We ran r2SCANh on cubic Hf2ZrN4 in #227 and found that its computed E_g^dir is 1.98 eV, its density is 9.00 g/cm³ and its energy relative to competing phases is 16 meV/atom. When hexagonal Li4Ca(O2)3 in #188 is calculated with hybrid DFT (HSE06), the computed E_g^dir is 3.98 eV. We ran r2SCANh on rhombohedral InNbO3 in #148 and found that its computed E_g^dir is 2.11 eV, its computed band-gap energy (incl. SOC) is 1.65 eV, its density is 4.78 g/cm³ and its energy relative to competing phases is 65 meV/atom. When Li2Ti3Pt2AuIn3 in I-4m2 is calculated with HSEsol, the computed E_g^dir is 1.20 eV, the computed band-gap energy (incl. SOC) is 1.13 eV, the density is 9.89 g/cm³ and the energy relative to competing phases is 21 meV/atom. When FeSO4 in Pnma is calculated with r2SCAN+U, the computed E_g^dir is 3.53 eV. We ran hybrid DFT (HSE06) on Rb2Y2Al2OS6 in P-31m and found that its computed E_g^dir is 3.51 eV. When monoclinic Ca2PbGeTe4 in #6 is calculated with hybrid DFT (HSE06), the computed E_g^dir is 1.42 eV. We ran hybrid DFT (HSE06) on orthorhombic In3GaSe3 in #58 and found that its computed E_g^dir is 0.88 eV and its computed band-gap energy (incl. SOC) is 0.86 eV. Experimentally, Cu2ZnGeSe4 (I-4) has a band gap of 1.38 eV (powder, diffuse reflectance). When Cu2ZnGeSe4 in I-4 is calculated with hybrid DFT (HSE06), the computed E_g^dir is 1.05 eV and the computed band-gap energy (incl. SOC) is 0.98 eV. When monoclinic K2WO3(TeO3) in #11 is calculated with hybrid DFT (HSE06), the computed E_g^dir is 4.48 eV and the density is 4.37 g/cm³. We ran hybrid DFT (HSE06) on hexagonal VWReSe3S3 in #173 and found that its computed E_g^dir is 1.29 eV and its computed band-gap energy (incl. SOC) is 1.22 eV. When HfGeO4 in I41/a is calculated with hybrid DFT (HSE06), the computed E_g^dir is 6.36 eV. Experimentally, GaTe0.5Se0.5 (alloy, monoclinic, C2/m) has a band gap of 1.8 eV (nanostructure, photoluminescence). We ran hybrid DFT (HSE06) on Ga2TeSe in R3m and found that its computed E_g^dir is 0.97 eV. When tetragonal ZnWNF5 in #75 is calculated with r2SCANh, the computed E_g^dir is 3.36 eV, the computed band-gap energy (incl. SOC) is 3.30 eV, the density is 4.99 g/cm³ and the energy relative to competing phases is 98 meV/atom. When monoclinic Cs2HgGeTe4 in #15 is calculated with r2SCAN+rVV10, the computed E_g^dir is 0.73 eV. We ran hybrid DFT (HSE06) on orthorhombic PdAu2Si2Se6 in #55 and found that its computed E_g^dir is 2.38 eV. When Nd3Sc2Ga3O12 in Ia-3d is calculated with hybrid DFT (HSE06) (remark: 4f levels left out), the computed E_g^dir is 5.05 eV. When YAgO2 in R-3m is calculated with r2SCANh, the computed E_g^dir is 4.24 eV, the computed band-gap energy (incl. SOC) is 3.62 eV, the density is 5.78 g/cm³ and the energy relative to competing phases is -10 meV/atom. When Mg7Si8O22(O2) in C2/m is calculated with hybrid DFT (HSE06), the computed E_g^dir is 5.68 eV. When orthorhombic Y3AlO6 in #36 is calculated with hybrid DFT (HSE06), the computed E_g^dir is 6.22 eV. When monoclinic Be2Si2AsP3 in #5 is calculated with hybrid DFT (HSE06), the computed E_g^dir is 1.76 eV, the computed band-gap energy (incl. SOC) is 1.61 eV, the density is 2.94 g/cm³ and the energy relative to competing phases is 5 meV/atom. When tetragonal hafnium oxysulfide in #129 is calculated with hybrid DFT (HSE06), the computed E_g^dir is 1.96 eV. When triclinic Fe5Ti2WO12 in #1 is calculated with r2SCAN+U, the computed E_g^dir is 1.35 eV. When cubic Be3CoS4 in #215 is calculated with hybrid DFT (HSE06), the computed E_g^dir is 3.10 eV.